When a (100)-oriented CuIn2AsTe2 surface (Imm2, no. 44) is calculated with r2SCAN+rVV10, the surface energy is 0.48 J/m².
When PbGa2O4 (Ama2, no. 40) is calculated with r²SCAN, the strongest infrared line is 437 cm⁻¹, the strength of the strongest infrared line is 651 km/mol per formula unit, the strength per volume of all the infrared lines is 42.51 km/mol per Å³, the share of the strongest infrared line in the strength of all is 14 % and the highest vibration at Γ, without the longitudinal shift is 783 cm⁻¹.
We ran r2SCAN+U on Sr3Cr2O7 (I4/mmm, no. 139) and found that its largest atomic moment is 1.64 μB, its magnetisation is 0.00 T and its lead of parallel spins over the best other order is -45 meV per magnetic atom.
We ran r2SCAN+U on Mg14FeVO16 (Pmmm, no. 47) and found that its magnetic moment is 0.00 μB per atom.
We ran r2SCAN+U on Ba2Cu(AsO4)2 (C2/m, no. 12) and found that its density is 4.56 g/cm³ and its energy above competing phases is 3 meV/atom.
We ran HSE06 on Ta7(P2O7)8 (P-1) and found that its theoretical band gap is 0.13 eV.
When Rh7Ir2 (P-31m, no. 162) is calculated with r²SCAN, the ratio of the second-greatest to the greatest of the three principal plasma energies is 1, the share of sunlight that a flat surface absorbs is 17 %, the transmittance of daylight through a film 10 nm thick is 9 %, the plasmonic quality −ε1/ε2 at 633 nm is 0.99, the reflectance at 633 nm is 81 % and the contrast of the reflectance between polarisations at 633 nm is 0 points.
When stannite-type CuZn2InSe4 is calculated with HSE06, the lattice thermal conductivity in its best direction at 300 K by the Boltzmann equation in HSE06 is 8.05 W/(m K).
We ran r²SCAN on Ba2Ni5Si4 (C2/m, no. 12) and found that its phonon-limited resistivity at 300 K is 69.8 μΩ cm.
We ran r2SCAN+rVV10 on zinc-blende MgS and found that its lattice thermal conductivity along a at 300 K by the Boltzmann equation in r2SCAN is 41.91 W/(m K), its lattice thermal conductivity along b at 300 K by the Boltzmann equation in r2SCAN is 41.91 W/(m K), its lattice thermal conductivity along c at 300 K by the Boltzmann equation in r2SCAN is 41.91 W/(m K), its free path beyond which half of the heat is carried at 300 K by the Boltzmann equation in r2SCAN is 61.8 nm, its mean lattice thermal conductivity with one isotope of each element at 300 K by the Boltzmann equation in r2SCAN is 44.27 W/(m K) and its share of the heat-carrying phonons' scattering that is by four-phonon collisions at 300 K by the Boltzmann equation in r2SCAN is 12.0 %.
When tondiite (Cu3Mg(OH)6Cl2) (temperature: 300, grain: 50, mass of: Cl, mass: 137.3) is calculated with Boltzmann equation in r2SCAN+U, with Cl's mass set to 137.3 (remark: without scattering by spins), the lattice thermal conductivity along b at 300 K by the Boltzmann equation in r2SCAN+U, with one element's mass changed is 3.66 W/(m K), the lattice thermal conductivity along c at 300 K by the Boltzmann equation in r2SCAN+U, with one element's mass changed is 5.49 W/(m K) and the mean lattice thermal conductivity in grains of 50 nm at 300 K by the Boltzmann equation in r2SCAN+U, with one element's mass changed is 2.85 W/(m K).
We ran r2SCAN, for the best-conducting or the mean polarisation on TmCuAl (P-62m, no. 189) (remark: above a zero of ε1 at 1.43 eV that is too damped to count) and found that its energy of the lowest plasmon for the best-conducting or the mean polarisation is 14.75 eV.
When a (100)-oriented BiGa2Se4 surface (P4/nnc, no. 126) is calculated with r2SCAN+rVV10, the ionization energy is 6.17 eV.
As measured, Ba3CaNb2O9 (P-3m1) has a static permittivity of 43 (powder, microwave dielectric measurement). When 1:2 ordered perovskite Ba3CaNb2O9 is calculated with r2SCANh, the static dielectric constant is 71.0.
We ran strained cells' levels (r2SCAN, without spin-orbit coupling) on ZnInON (Pca2_1, no. 29) and found that its holes' deformation potential is 0.9 eV.
We ran HSE06+D3 on Bi4O4Se3 (Amm2) and found that its formation energy is -0.86 eV per atom.
We ran Boltzmann equation in r2SCAN on Mg2SnGeN4 (Pmn2_1, no. 31) and found that its share of the lattice thermal conductivity that is tunnelling between modes at 300 K by the Boltzmann equation in r2SCAN is 0.33 %, its ratio of the best direction's lattice thermal conductivity to the worst's at 300 K by the Boltzmann equation in r2SCAN is 1.40, its lattice thermal conductivity in r2SCAN at 300 K in the worst direction is 42.1 W/(m K), its mean width of the phonons, as a share of their frequency, at 300 K by the Boltzmann equation in r2SCAN is 0.39 % and its mean lattice thermal conductivity at 300 K by the Boltzmann equation in r2SCAN is 52.04 W/(m K).
When Sc5Se2 (C2/c) is calculated with r²SCAN, the density is 4.12 g/cm³, the energy above competing phases is 78 meV/atom, the cohesive energy is 4.56 eV/atom and the states at Fermi level is 0.94 per eV per atom.
We ran optB86b-vdW on Y3Mg2Ru (P4/mmm, no. 123) and found that its density is 4.67 g/cm³, its energy above competing phases is 18 meV/atom and its states at Fermi level is 0.74 per eV per atom.
We ran r²SCAN on La5Ir2 (C2/c, no. 15) and found that its shear modulus is 13 GPa and its Young's modulus is 36 GPa.
As measured, Ba2ScTaO6 (Fm-3m) has a band gap of 4.66 eV (powder, diffuse reflectance). When double perovskite Ba2ScTaO6 (Fm-3m) is calculated with DD-r2SCANH with spin-orbit coupling, the theoretical band gap is 5.45 eV.
We ran Meep, on r2SCAN on KCu4S3 (P4/mmm, no. 123) and found that its wire-grid extinction ratio at 365 nm is 7.0 dB and its wire-grid transmittance at 365 nm is 84 %.
We ran r2SCAN+rVV10 on CdSb2O6 (P-31m, no. 162) and found that its magnetic moment is 0.00 μB per atom.
We ran HSE06 on CaHgZn2O4 (I-42m, no. 121) and found that its theoretical least direct gap is 2.05 eV.
Experimentally, ZnP2 (P21/c) has a band gap of 1.6 eV (beta, monoclinic, exciton optical spectroscopy). We ran DD-r2SCANH with spin-orbit coupling on monoclinic ZnP2 and found that its theoretical band gap is 1.51 eV.
When 1T-SnS2 is calculated with r2SCAN+rVV10, the shear modulus is 23 GPa and the Young's modulus is 56 GPa.
When Ca2LaAgF8 (I4/mmm, no. 139) (temperature: 300, mass of: Ag, mass: 300.0) is calculated with Boltzmann equation in r2SCAN, with Ag's mass set to 300, the mean lattice thermal conductivity at 300 K by the Boltzmann equation in r2SCAN, with one element's mass changed is 2.22 W/(m K), the lattice thermal conductivity in its best direction at 300 K by the Boltzmann equation in r2SCAN, with one element's mass changed is 2.24 W/(m K), the lattice thermal conductivity in its worst direction at 300 K by the Boltzmann equation in r2SCAN, with one element's mass changed is 2.19 W/(m K), the ratio of the best direction's lattice thermal conductivity to the worst's at 300 K by the Boltzmann equation in r2SCAN, with one element's mass changed is 1.03, the mean lattice thermal conductivity with one isotope of each element at 300 K by the Boltzmann equation in r2SCAN, with one element's mass changed is 2.23 W/(m K) and the mean width of the phonons, as a share of their frequency, at 300 K by the Boltzmann equation in r2SCAN, with one element's mass changed is 4.87 %.
When Sr5Bi2O2 (P4/mmm) is calculated with r2SCAN+rVV10, the lattice thermal conductivity along a at 300 K by the Boltzmann equation in r2SCAN is 2.61 W/(m K), the lattice thermal conductivity along b at 300 K by the Boltzmann equation in r2SCAN is 2.61 W/(m K), the lattice thermal conductivity along c at 300 K by the Boltzmann equation in r2SCAN is 2.18 W/(m K), the free path beyond which half of the heat is carried at 300 K by the Boltzmann equation in r2SCAN is 10.8 nm, the mean lattice thermal conductivity with one isotope of each element at 300 K by the Boltzmann equation in r2SCAN is 2.47 W/(m K) and the share of the heat-carrying phonons' scattering that is by four-phonon collisions at 300 K by the Boltzmann equation in r2SCAN is 8.5 %.
When LiPrSb (P4/nmm, no. 129) is calculated with r²SCAN, the volume is 25.4 Å³ per atom.
When La2CF (R-3m, no. 166) is calculated with r²SCAN, the volume is 19.6 Å³ per atom.
We ran r2SCAN+rVV10 on Ge2Te3 (R-3, no. 148) (temperature: 300) and found that its lattice thermal conductivity in r2SCAN with dispersion forces at 300 K in the best direction is 0.60 W/(m K), its mean lattice thermal conductivity with one isotope of each element at 300 K by the Boltzmann equation in r2SCAN is 0.51 W/(m K), its share of the heat-carrying phonons' scattering that is by four-phonon collisions at 300 K by the Boltzmann equation in r2SCAN is 19.0 % and its free path beyond which half of the heat is carried at 300 K by the Boltzmann equation in r2SCAN is 3.5 nm.
We ran r2SCANh, of the electrons alone, at long wavelengths on scheelite-type ZrGeO4 and found that its birefringence is 0.053 and its refractive index is 2.077.